Q: What does r²SCAN give for tetragonal Ti2GaSb3 (titanium gallium antimonide) (P-4m2)?
A: The bare intraband plasma frequency ħω_p is 3.55 eV, the smallest principal Drude plasma energy ħω_p is 1.70 eV, the energy of the lowest plasmon mode is 16.86 eV, the fraction of incident sunlight absorbed by an opaque specimen is 48 %, the luminous transmittance of a 10 nm thick film is 17 % and the hyperbolic bandwidth is 0.00 eV.

Task: estimate the r²SCAN+rVV10 result for monoclinic Cs3Y2ScSe6 (cesium yttrium scandium selenide) (C2/m).
Answer: formation energy per atom -1.98 eV atom⁻¹

Task: estimate the r²SCAN result for orthorhombic Ca-La-In compound CaLa3In2 (Pmma).
Answer: number of electrons in occupied 5p states per In atom 2.4 and barycentre of the filled part of the In 5p band referenced to the Fermi energy -1.12 eV

Task: estimate the r²SCAN result for tetragonal Ca2Cu4ZnSi3 (calcium copper zinc silicide) (P-4m2).
Answer: density of states at the Fermi level 0.39 per eV per atom

Task: estimate the r²SCAN shifted to the HSE06 gap result for monoclinic LiB5O9H2 (P2_1/c).
Answer: n_∞ 1.51, ε_∞ 2.29, n at 589 nm 1.52, long-wavelength Δn 0.072, birefringence (λ = 589 nm) 0.074 and Abbe number V_d 84

Q: What does r²SCAN+rVV10 give for trigonal SrBr2·6H2O (P321)?
A: The density-of-states mass of conduction electrons is 0.42 mₑ, the effective density of states in the conduction band at 300 K is 6.9e+18 cm^-3, the gap to the next-higher conduction band is 2.23 eV, the effective mass of a hole (m*_h) is 1.9 mₑ, the effective hole mass for density of states calculations is 5.3 mₑ and the N_V (300 K) is 3e+20 cm^-3.

Task: estimate the r²SCAN result for rhombohedral Ba-Pt compound Ba3Pt2 (R-3c).
Answer: average QTAIM atomic volume of Ba 35.0 Å^3 and average QTAIM atomic volume of Pt 44.9 Å^3

Task: estimate the r²SCAN result for tetragonal CaPtZnSi2 (calcium platinum zinc silicide) (I-4m2).
Answer: number of electrons in occupied 5d states per Pt atom 9.1, barycentre of the filled part of the Pt 5d band referenced to the Fermi energy -4.00 eV, number of electrons in occupied 3d states per Zn atom 9.9, barycentre of the filled part of the Zn 3d band referenced to the Fermi energy -7.85 eV, number of electrons in occupied 3p states per Si atom 3.5 and barycentre of the filled part of the Si 3p band referenced to the Fermi energy -3.61 eV

Q: What does r²SCAN give for LiZrPt (Cmcm)?
A: The Fermi-level DOS including spin-orbit effects is 0.55 per eV per atom and the cohesive energy with SOC is 4.91 eV atom⁻¹.

Q: What does HSE give for NiS (P42/mnm)?
A: The calculated electronic band gap is 0.00 eV.
In the lab, NiS (hexagonal NiAs-type, low-temperature phase, P63/mmc) shows a band gap of 0.15 eV (single crystal, optical reflectivity).

Task: estimate the r²SCAN result for tetragonal La-Au compound La3Au2 (I4/mmm).
Answer: lanthanum 5d density of states at the Fermi energy per eV per lanthanum atom 1.04, lanthanum 4f density of states at the Fermi energy per eV per lanthanum atom 0.12 and gold 5d density of states at the Fermi energy per eV per gold atom 0.096

Task: estimate the r²SCAN result for monoclinic BiBaO2F (P2_1/m).
Answer: mean net atomic charge of Ba from Bader analysis 1.65 e, mean net atomic charge of Bi from Bader analysis 1.80 e, mean net atomic charge of O from Bader analysis -1.29 e and mean net atomic charge of F from Bader analysis -0.87 e